ScTlS₂ (P6₃/mmc, hexagonal)
functional: DFT (LDA)
volume per atom: 22 Å³/atom

Ta₂F (Fmmm, orthorhombic)
functional: DFT-PBEsol
volume per atom: 16 Å³/atom

CoNiAl2 (P4/mmm), at 1.5 GPa
functional: rSCAN
volume per atom: 11 Å³/atom

Fe₂AsBr (P6̄m2, hexagonal)
functional: DFT-PBEsol
volume per atom: 16 Å³/atom

Ti₂N₂ClBr (Pmm2, orthorhombic), +1.5% biaxial strain in the (001) plane
functional: MACE-MPA-0+D3(BJ) (machine-learned potential)
volume per atom: 18 Å³/atom

ordered W₀.₇₅Mo₀.₂₅Se₂ (Pmm2, orthorhombic)
functional: rev-vdW-DF2
volume per atom: 21 Å³/atom

BN (P-6m2), +3% biaxial strain in the (0001) plane
functional: rev-vdW-DF2
volume per atom: 9 Å³/atom
measured: unstrained BN (F-43m): volume 5.91 Å³/atom (diffraction)

CaPd₂Ge₂ (I4/mmm, tetragonal)
functional: DFT (LDA)
volume per atom: 18 Å³/atom

cubic GaP
functional: WC
volume per atom: 21 Å³/atom
measured: volume 20.24 Å³/atom (diffraction)

HfZnO₃ (R32, rhombohedral), +2.25% uniaxial strain along [0001]
functional: SevenNet-l3i5 (machine-learned potential)
volume per atom: 12 Å³/atom

LuNbO4 (P-4m2), at 16 GPa
functional: PBE+rVV10L
volume per atom: 11 Å³/atom

ordered InP₀.₅As₀.₅ (P3m1, trigonal)
functional: PET-OMat-S+D3(BJ) (machine-learned potential)
volume per atom: 27 Å³/atom

Ti₃Co₃Ge₂Si (P6̄, hexagonal), -1% biaxial strain in the (0001) plane
functional: SevenNet-0 (machine-learned potential)
volume per atom: 13 Å³/atom

ordered Hf₀.₅Ti₀.₅O₂ (C2/m, monoclinic), +1.2% biaxial strain in the (001) plane
functional: MACE-MPA-0 (machine-learned potential)
volume per atom: 13 Å³/atom

Fe₂O₃ (R3̄c, rhombohedral), +1% uniaxial strain along [1-100]
functional: rigid-ion Morse (force field)
volume per atom: 10 Å³/atom
measured: unstrained Fe2O3 (R-3c): volume 10.09 Å³/atom (diffraction)

InGaSe2 (R3m)
functional: SevenNet-l3i5+D3(BJ) (machine-learned potential)
volume per atom: 27 Å³/atom